Computed values

1. monoclinic W₃SiGe₅ (C2, No. 5): DFT (PBEsol) volume 14.7 Å³/atom
2. rhombohedral KTlO₂ (R-3m, No. 166): r2SCAN meta-GGA volume 15.7 Å³/atom
3. hexagonal CaAuAs (P6₃mc, No. 186): SevenNet-l3i5 (machine-learned potential) volume 22.9 Å³/atom
4. monoclinic Li₂BiSbS₄ (P2/m, No. 10): SevenNet-0 (machine-learned potential) volume 21.2 Å³/atom
5. monoclinic Rb₃La₃S₃Te₂Se (Cm, No. 8): r2SCAN meta-GGA volume 34.7 Å³/atom
6. orthorhombic GeSi₃ (Cmcm, No. 63): WC volume 20.7 Å³/atom
7. CaZnGe (P4/nmm): r2SCAN-L volume 20.9 Å³/atom
8. CaNiMnGe2 (I-4m2): DFT-LDA (remark: doubtful: the cells may be in different spin or electronic states, so their differences needn't come from the stated change) volume 15.8 Å³/atom
9. Cu2SnS3 (Cc), +0.5% uniaxial strain along [001]: MACE-MPA-0+D3(BJ) (machine-learned potential) volume 19.5 Å³/atom [observed: unstrained Cu2SnS3 (Cc): volume = 20.06 Å³/atom (293 K, diffraction)]
10. dehydroxylated pyrophyllite (Al₂Si₄O₁₁) (P-1, No. 2), -1.5% uniaxial strain along [010]: r2SCAN+D3(BJ) volume 12.7 Å³/atom [observed: unstrained Al2Si4O11 (P-1): volume = 13.02 Å³/atom (diffraction)]
11. monoclinic ZnCdHg₂SeS₂Te (Pm, No. 6): r2SCAN meta-GGA volume 27.1 Å³/atom
12. monoclinic K₃MgCoBiO₆ (C2, No. 5): HSE06 hybrid DFT volume 13.6 Å³/atom
13. Zn2STe (P3m1), +3% uniaxial strain along [0001]: PET-OMat-S (machine-learned potential) volume 25.3 Å³/atom
14. tetragonal Li₂BaTiO₄ (I-42m, No. 121): PBEsol+U volume 13.2 Å³/atom
15. tetragonal Sr₄Ti₃O₁₀ (I4/mmm, No. 139), -1% biaxial strain in the (001) plane: rigid-ion Morse (force field) volume 12.7 Å³/atom
16. MgZr2N (R-3m): r2SCAN meta-GGA volume 18.0 Å³/atom
17. ZnTe (zinc telluride), +0.8% uniaxial strain along [111]: bond-order (force field) volume 27.5 Å³/atom [observed: unstrained ZnTe (F-43m): volume = 28.22 Å³/atom (diffraction)]
18. rhombohedral Bi₂PS (R-3m, No. 166): r2SCAN meta-GGA volume 25.0 Å³/atom
19. PdNi2AgSn2 (Cmmm), +1.6% biaxial strain in the (100) plane: AM05 volume 17.7 Å³/atom
20. tetragonal Ca₄Bi₂O (I4/mmm, No. 139): PET-MAD-S 1.6 (machine-learned potential) volume 26.3 Å³/atom
21. tetragonal MgCdZn₂S₄ (P-42m, No. 111), -1% biaxial strain in the (001) plane: HSE06 hybrid DFT volume 21.8 Å³/atom
22. orthorhombic Li₄CuNF₂ (Immm, No. 71): r2SCAN meta-GGA volume 11.8 Å³/atom
23. Hg4MgS5 (R-3m): HSE06 hybrid DFT volume 20.3 Å³/atom
24. tetragonal Mg₅S₂Te₃ (I-4m2, No. 119): DFT-LDA volume 28.1 Å³/atom
25. tetragonal La₃ZnIn₂ (P4/mmm, No. 123): HSE06 hybrid DFT volume 29.7 Å³/atom
26. Hf3Ti2In (Cmmm): r2SCAN meta-GGA volume 20.4 Å³/atom
27. HgSb2 (I4122): PET-OMat-S (machine-learned potential) volume 33.9 Å³/atom
28. tetragonal BaYSe₂F (P4/mmm, No. 123): r2SCAN+D3(BJ) volume 26.8 Å³/atom
29. orthorhombic InAl₅Sb₆ (C222, No. 21): HSE06 hybrid DFT volume 30.2 Å³/atom
30. rhombohedral Li₂Hg₂PSb (R3m, No. 160): DFT (PBEsol) volume 21.4 Å³/atom
31. tetragonal Ba₃CoN₂O (P4/mmm, No. 123): r2SCAN meta-GGA volume 21.8 Å³/atom
32. tetragonal MoCo₂B₂ (I4/mmm, No. 139): r2SCAN meta-GGA volume 9.2 Å³/atom